Cl6 Mo1 Ni1 [#148] was studied in r²SCAN+U+rVV10, where its largest atomic moment equals 1.65 μB, its magnetisation equals 0.00 T and its lead of parallel spins over the best other order equals -62 meV per magnetic atom.
Pt3 V1 [#221] was studied in DFT (LDA), where its largest atomic moment equals 1.28 μB, its magnetisation equals 0.26 T, its size of the spin polarisation at Fermi level equals 75 % and its lead of parallel spins over the best other order equals 37 meV per magnetic atom. In experiments on Pt3 V1 (Pm-3m), the saturation moment per atom is 0.025 μB (4.2 K, high-field magnetization to 150 kOe). In experiments on Pt3 V1 (phase not stated), the ordered moment is 1 μB (for V, 1.7 K, atomically ordered).
Within DFT (r2SCAN), half-Heusler VCoSb is found to have a largest atomic moment of 1.56 μB, a magnetisation of 0.24 T and a size of the spin polarisation at Fermi level of 100 %. In experiments on VCoSb (F-43m), the saturation moment per atom is 0.06 μB (C1_b half-Heusler).
Within DFT (r2SCAN), Ca1 Fe1 Ir1 Si2 [#119] is found to have a largest atomic moment of 2.15 μB, a magnetisation of 0.00 T, a size of the spin polarisation at Fermi level of 0.00 % and a lead of parallel spins over the best other order of -74 meV per magnetic atom.
TcO3 [Pm-3m] was studied in hybrid DFT (HSE06), where its largest atomic moment equals 0.10 μB and its magnetisation equals 0.05 T.
Sn3VO5 [P21/c] was studied in r²SCAN+U+rVV10 (remark: the magnetic order is undecided), where its largest atomic moment equals 1.50 μB, its magnetisation equals 0.00 T, its size of the spin polarisation at Fermi level equals 0.00 % and its lead of parallel spins over the best other order equals -3 meV per magnetic atom.
Within DFT (r2SCAN), Cu1 Mn2 [#139] is found to have a largest atomic moment of 3.72 μB, a magnetisation of 0.00 T, a size of the spin polarisation at Fermi level of 0.00 % and a lead of parallel spins over the best other order of -329.3 meV per magnetic atom.
C1 Cr2 N1 [#194] was studied in DFT (r2SCAN), where its largest atomic moment equals 1.85 μB, its magnetisation equals 0.00 T, its size of the spin polarisation at Fermi level equals 0.00 % and its lead of parallel spins over the best other order equals -148.9 meV per magnetic atom.
Ca1 Ni3 Se4 [#44] was studied in DFT (r2SCAN), where its largest atomic moment equals 1.18 μB, its magnetisation equals 0.00 T and its size of the spin polarisation at Fermi level equals 0.00 %.
As5 Cr3 Eu1 Ti1 [#194] was studied in DFT (r2SCAN), where its largest atomic moment equals 6.70 μB, its magnetisation equals 0.00 T, its size of the spin polarisation at Fermi level equals 0.00 % and its lead of parallel spins over the best other order equals -71 meV per magnetic atom.
Cr₂GeC MAX phase [#194] was studied in DFT (r2SCAN), where its largest atomic moment equals 2.15 μB, its magnetisation equals 0.00 T, its size of the spin polarisation at Fermi level equals 0.00 % and its lead of parallel spins over the best other order equals -61 meV per magnetic atom.
Within DFT (r2SCAN), O4 Ru1 Ti1 [#113] is found to have a largest atomic moment of 0.97 μB, a magnetisation of 0.00 T and a lead of parallel spins over the best other order of -146.5 meV per magnetic atom.
Ca1 N2 V1 [#166] was studied in DFT-PBEsol (remark: the magnetic order is undecided), where its largest atomic moment equals 0.48 μB, its magnetisation equals 0.00 T, its size of the spin polarisation at Fermi level equals 0.00 % and its lead of parallel spins over the best other order equals -3 meV per magnetic atom.
Within DFT (r2SCAN), Er2 O36 Ru12 Sr3 [#164] (remark: 4f moments left out) is found to have a largest atomic moment of 1.34 μB, a magnetisation of 0.00 T and a lead of parallel spins over the best other order of -193 meV per magnetic atom.
Bi2RuO5(O2) [P-1] was studied in r²SCAN+rVV10, where its largest atomic moment equals 0.57 μB, its magnetisation equals 0.08 T and its size of the spin polarisation at Fermi level equals 79 %.
Within r²SCAN+U, Mn1 O6 Sr1 W1 [#14] is found to have a largest atomic moment of 2.53 μB, a magnetisation of 0.00 T and a lead of parallel spins over the best other order of -9 meV per magnetic atom.